Formula	Space group	System	Theory	Remark	Result	observed
cubic TiIrZnAl	F-43m	-	hybrid DFT (HSE06)	-	computed Eg 0.72 eV	-
tetragonal Sc3Pd2Pt	P4/mmm	-	DFT (r2SCAN)	-	ρλ product along [001] 8.504 10⁻¹⁶ Ω m²	-
orthorhombic ordered Na0.8Li0.2I	Immm	-	hybrid DFT (HSE06)	without LO-TO splitting	highest-frequency Γ mode without LO–TO splitting 203 cm-1	-
MgCeSn	I4/mmm	+3% biaxial strain in the (100) plane	hybrid DFT (HSE06)	-	near-Fermi-level density of states (DOS, window half-width ≈ 0.2 eV) 0.310 states/eV per atom; spin polarisation near the Fermi level 18.75 %; maximum site-projected spin moment 1.054 Bohr magnetons; strain energy 14.75 meV atom⁻¹; average in-plane stress (σxx + σyy)/2 (tensile > 0) 2.740 GPa	unstrained MgCeSn (Pnma): ordered moment = 1.45 μB (for Ce, 2 K, neutron powder diffraction)
triclinic Na2HPS4	P1	-	DFT (PBEsol)	-	bulk elastic modulus 13 GPa	-
hexagonal NbP2	P6/mmm	-	vdW-DF3-opt2	-	V/N 14.8 Å^3/atom	-
cubic Mo3Ni	Pm-3n	using the Ta3Ni cell parameters	HISS	-	computed Eg 0.00 eV	-
wolframite InTaO4	P2/c	biaxially strained by -0.5% in the (001) plane	PET-OMat-S (machine-learned potential)	-	V/N 12.5 Å^3/atom	unstrained InTaO4 (P2/c): volume = 11.98 Å³/atom (diffraction)
rhombohedral ZnAlAsS	R3m	-	PET-MAD-S 1.6 (machine-learned potential)	-	bulk elastic modulus 68 GPa	-
orthorhombic RuMoCN	Amm2	-	HISS	-	V/N 9.9 Å^3/atom	-
CdAgBi	P63mc	-	DFT (PBEsol)	-	mass density 9.589 g/cm3; average nearest-neighbor distance 2.861 Å; unit-cell parameter a 4.549 Å; c 8.297 Å; average Cd-site bond length (14 nearest neighbors) 3.503 Å	-
GeSbSe3	R-3	+0.5% uniaxial strain along [1-100]	r²SCAN+D3(BJ)	-	average strain perpendicular to the loading direction -0.166 %	-